Simulation summary

r2SCAN meta-GGA gives the (001) surface of Zr6Pb2C3Bi4 (C2/m) (remark: on (001), next to Bi and Pb) a dissociative adsorption barrier of gas-phase H2 (r2SCAN) of 2.28 eV, a r2SCAN transition-state energy for H2 dissociation of 2.28 eV and an E_ads(dissociated H2, adjacent fragments, r2SCAN) of 2.25 eV.
r2SCAN meta-GGA gives rhombohedral ScSiS3 (R-3, no. 148) a crystallographic density Dx of 2.54 g/cc and a cohesive energy of 4.89 eV atom⁻¹.
r2SCAN meta-GGA predicts that orthorhombic KTa2S4 (Pmmn, no. 59) has a volume of 22.5 Å³ per atom.
r2SCAN meta-GGA predicts that orthorhombic Cu2WO4 (Cmc2_1, no. 36) has a volume of 13.0 Å³ per atom. As measured, Cu2WO4 (P1) has a volume of 12.58 Å³/atom (diffraction).